orthorhombic Zn3SSeTe (No. 44), +3% uniaxial deformation along [010], cell otherwise fixed by r2SCAN meta-GGA -> harmonic mean of the directional hole effective masses 0.293 m0, strain energy 6.702 meV per atom, axial stress under uniaxial loading (tensile positive) 3.065 GPa
triclinic C22H12S4 (No. 2) by r2SCAN+D3(BJ) (remark: doubtful) -> harmonic mean of the directional hole effective masses 3.885 m0
HfO2 (P42/nmc), +1.6% uniaxial strain along [110] by r2SCAN meta-GGA (remark: doubtful) -> harmonic mean of the directional hole effective masses 1.507 m0
tetragonal Mg5CuIn (No. 123) by GGA-PBEsol (remark: without LO-TO splitting) -> top zone-centre optical mode 265 1/cm
orthorhombic NiCu2Al4 (No. 65), cell parameters taken from IrCu2Al4 by BEEF-vdW -> N(E) within ~0.2 eV of EF 0.209 states/eV per atom, Voigt–Reuss–Hill shear modulus 62.86 GPa, Young's modulus (Voigt–Reuss–Hill average) 154.6 GPa, ν_VRH 0.229, polycrystalline longitudinal sound velocity 6.163 km s⁻¹, shear sound speed (polycrystalline) 3.652 km s⁻¹
orthorhombic Mo3Pt5 (No. 65) by HSE06 hybrid DFT -> N(E) within ~0.2 eV of EF 0.808 states/eV per atom, total-energy difference E − E_P4/mmm 137.9 meV per atom
C3H3N3S3 (P-1) by r2SCAN+D3(BJ) (remark: without LO-TO splitting) -> top zone-centre optical mode 3364 1/cm
trigonal PdCu2Te6 (No. 162), +1.5% equibiaxial strain in (0001) by DFT-LDA -> N(E) within ~0.2 eV of EF 0.539 states/eV per atom
monoclinic Cd3Zn2Te4Se (No. 8), under 6 GPa pressure by HSE06 hybrid DFT -> CBM effective mass 0.12 m0
rhombohedral Al3NO7 (No. 160) by r2SCAN meta-GGA (remark: doubtful) -> CBM effective mass 7.30 m0
orthorhombic Ga2Al3As4Sb (No. 44) by LAK (remark: doubtful) -> CBM effective mass 0.12 m0
trigonal NaLuTe2 (No. 156), P3m1 ordering, 38% unlike pairs by GGA-PBEsol -> average volume per atom 29.7 Å³/atom
cubic Tl2AgRhCl6 (No. 225) by HSE06 hybrid DFT -> average volume per atom 25.5 Å³/atom
rock-salt potassium hydride by AM05 -> bulk modulus B 13 GPa; vs measured: bulk modulus 15.6 GPa (powder, high-pressure X-ray diffraction)
CoAu3Al4 (P-3m1) by GGA-PBEsol -> average volume per atom 16.9 Å³/atom
orthorhombic Fe5Sn2Si (No. 65), +1.5% [010] uniaxial strain by GGA-PBEsol (remark: not the ground state) -> N(E) within ~0.4 eV of EF 1.031 states/eV per atom, spin polarisation in the vicinity of the Fermi level 12.66 %, maximum spin magnetic moment on a single atom 2.554 Bohr magnetons, strain energy 0.822 meV per atom, axial stress under uniaxial loading (tensile positive) 1.377 GPa